## AlWCN (space group P3m1)
PET-MAD-S 1.6 (machine-learned potential) results
lowest optical phonon at the zone centre (negative if imaginary): 160.3 cm⁻¹

## alpha-Sn (space group Fd-3m)
DFT (PBEsol) results
lattice constant a: 6.540 Å
density: 5.639 g/cm³
mean distance to the nearest neighbour: 2.832 Å
shortest distance from Sn to its first shell of neighbours: 2.832 Å
longest distance from Sn to its first shell of neighbours: 2.832 Å
experimental value: a = 6.489 Å (α), density 5.765 g/cm³ (gray tin)

## Zn₃CdSe₄ (space group P-43m)
Stillinger-Weber (force field) results
volume: 23.9 Å³/atom

## AlB2N3 (space group I-4m2), +1.6% biaxial strain in the (001) plane
MACE-MPA-0+D3(BJ) (machine-learned potential) results
energy relative to the unstrained cell: 5.696 meV/atom
mean in-plane stress, positive in tension: 7.791 GPa

## wurtzite gallium mononitride (space group P6₃mc)
SevenNet-0 (machine-learned potential) results
volume: 11.7 Å³/atom
experimental value: volume 11.52 Å³/atom (diffraction)

## InAlO₃ (space group R3m)
PET-OMAD-S+D3(BJ) (machine-learned potential) results
lowest optical phonon at the zone centre (negative if imaginary): 183.4 cm⁻¹
mean lattice thermal conductivity at 300 K: 30.23 W/(m K)
lattice thermal conductivity across the c axis at 300 K: 32.40 W/(m K)
lattice thermal conductivity along the c axis at 300 K: 25.90 W/(m K)
mean lattice thermal conductivity at 300 K with a single isotope of each element: 30.29 W/(m K)

## InYAl₂N₄ (space group I-4)
DFT (PBEsol) results
remark: without LO-TO splitting
highest zone-center phonon: 673 cm-1

## Mg₃Sn₂S₂ (space group R-3m)
DFT (PBEsol) results
density of states within about 0.2 eV of the Fermi level: 0.387 states/eV per atom
elastic constant C11: 48.85 GPa
elastic constant C12: 25.29 GPa
elastic constant C13: 32.94 GPa
elastic constant C33: 100.6 GPa
elastic constant C44: 1.79 GPa

## rock salt strontium monotelluride
DFT (PBE) results
electron effective mass: 0.36 m_e

## γ-titanium monoaluminide, (001) plane strained biaxially by +3%
PET-OMAD-S (machine-learned potential) results
remark: without LO-TO splitting
highest zone-center phonon: 317 cm-1

## tetragonal platinous sulfide, (001) plane strained biaxially by -2%
DFT (PBE) results
volume: 18.6 Å³/atom
experimental value: unstrained PtS (P42/mmc): volume 18.36 Å³/atom (diffraction)

## NbZr₂CN₂ (space group P3m1)
DFT (PBEsol) results
lowest optical phonon at the zone centre (negative if imaginary): 142.9 cm⁻¹
resistivity from phonons at 300 K (in the basal plane): 26.86 μΩ cm
resistivity from phonons at 300 K (along c): 22.91 μΩ cm
electron-phonon coupling constant λ: 0.861
electrons' mean free path at 300 K: 4.081 nm

## RuAu (space group P-6m2)
DFT-LDA results
remark: without LO-TO splitting
highest zone-center phonon: 218 cm-1

## half-Heusler LiInSn
DFT-LDA results
volume: 23.9 Å³/atom
experimental value: volume 24.80 Å³/atom (diffraction)

## CoRuAl₂ (space group P4/mmm), superlattice, 1/1 stacking
DFT (PBEsol) results
resistivity at 300 K: 9.5 μΩ cm

## HfNi₂Ga (space group Fm-3m)
DFT-LDA results
volume: 13.1 Å³/atom
experimental value: volume 13.81 Å³/atom (diffraction)

## GaBAs₂ (space group R3m)
DFT (PBEsol) results
elastic constant C33: 225.6 GPa
elastic constant C44: 58.39 GPa
Poisson's ratio (Hill average): 0.216
Vickers hardness (empirical estimate): 9.727 GPa
longitudinal speed of sound in a polycrystal: 5.782 km/s
transverse speed of sound in a polycrystal: 3.481 km/s

## NaCl-type barium monotelluride
DFT (PBEsol) results
bulk modulus: 32 GPa
experimental value: bulk modulus 29.4 GPa (high-pressure x-ray diffraction)

## pyrite-type ruthenium ditelluride
PET-OMAD-S (machine-learned potential) results
volume: 21.8 Å³/atom
experimental value: volume 21.75 Å³/atom (diffraction)

## LaCo2B2 (space group I4/mmm), +3% uniaxial strain along [001], other dimensions held
CHGNet 0.3.0 (machine-learned potential) results
lowest optical phonon at the zone centre (negative if imaginary): 72.33 cm⁻¹

## HfNiGe (space group F-43m)
DFT (PBEsol) results
bulk modulus: 160 GPa

## LaAl2Ge2 (space group P-3m1), +2% uniaxial strain along [0001]
DFT (r2SCAN) results
resistivity times mean free path, ρλ (along c): 63.95 10⁻¹⁶ Ω m²
energy relative to the unstrained cell: 2.536 meV/atom
uniaxial stress, positive in tension: 1.694 GPa

## cubic indium monophosphide (space group F-43m), (001) plane strained biaxially by +1.5%
DFT (PBEsol) results
electron effective mass: 0.04 m_e
experimental value: unstrained InP (F-43m): electron mass 0.078 m_e (Γ valley)

## GaAlPSb (space group Pmm2)
DFT (PBEsol) results
lattice constant a: 4.090 Å
lattice constant b: 4.093 Å
lattice constant c: 5.801 Å
density: 4.265 g/cm³
mean distance to the nearest neighbour: 2.462 Å
shortest distance from Sb to its first shell of neighbours: 2.595 Å

## β-lithium aluminide (space group Fd-3m)
DFT (PBEsol) results
bulk modulus: 50 GPa

## cubic dimagnesium silicide, +1% [111] uniaxial strain
DFT (PBEsol) results
remark: doubtful: the gap is so narrow that the bands may be crossed or inverted
calculated smallest direct gap: 1.806 eV
experimental value: unstrained Mg2Si (antifluorite, Fm-3m): smallest direct gap 2.27 eV (E0 transition at k = 0, tentative assignment, electroreflectance)

## HgZn₂Te₃ (space group I-4m2)
DFT (PBEsol) results
formation energy: -0.30 eV/atom

## ZrPtGe (space group F-43m), pressurized to 6 GPa
DFT (PBEsol) results
calculated smallest direct gap: 1.906 eV

## antifluorite Li2Se (space group Fm-3m)
PBE+D3(BJ) results
calculated smallest direct gap: 3.571 eV

## rhombohedral tetraaluminium tricarbide (space group R-3m), +2.4% [0001] uniaxial strain
DFT (PBEsol) results
shear modulus (Hill average): 110.3 GPa
Young's modulus (Hill average): 267.0 GPa
elastic constant C11: 327.9 GPa
elastic constant C12: 116.8 GPa
elastic constant C13: 45.25 GPa

## LuNi₂Ga₂ (space group I4/mmm)
DFT (PBEsol) results
lowest optical phonon at the zone centre (negative if imaginary): 92.84 cm⁻¹

## B2 MgAu (space group Pm-3m)
MACE-MPA-0 (machine-learned potential) results
volume: 18.0 Å³/atom
experimental value: volume 17.48 Å³/atom (diffraction)